DFT results

Q: What does GFN1-xTB (tight binding) give for orthorhombic VTi4CN4 (Immm, No. 71) (-0.8% biaxial strain parallel to (001))?
A: The energy relative to the unstrained cell is 1.482 meV/atom and the mean in-plane stress, positive in tension is -3.589 GPa.

Q: What does DFT (PBE) give for orthorhombic AlIn3Sb2Bi2 (Fmm2, No. 42) (-2% uniaxial deformation along [010])?
A: The density of states within about 0.2 eV of the Fermi level is 0.292 states/eV per atom, the energy relative to the unstrained cell is 0.988 meV/atom and the uniaxial stress, positive in tension is -0.536 GPa.

Task: estimate the DFT-LDA result for cubic platinum (Fm-3m, No. 225).
Answer: elastic constant C44 80.65 GPa, Poisson's ratio (Hill average) 0.396, longitudinal speed of sound in a polycrystal 4.293 km/s, transverse speed of sound in a polycrystal 1.779 km/s and elastic Debye temperature 244.6 K
Experimentally, it has a C44 of 76.5 GPa (fcc), a Poisson's ratio of 0.38 (polycrystal, 295 K), a longitudinal speed of sound of 3.96 km/s (polycrystal, 293 K), a transverse speed of sound of 1730 m/s (293 K) and a Debye temperature of 240 K (fcc).

Q: What does DFT (PBEsol) give for trigonal In2NP (P3m1, No. 156) (+0.8% uniaxial deformation along [1-100])?
A: The mean transverse strain is -0.261 %.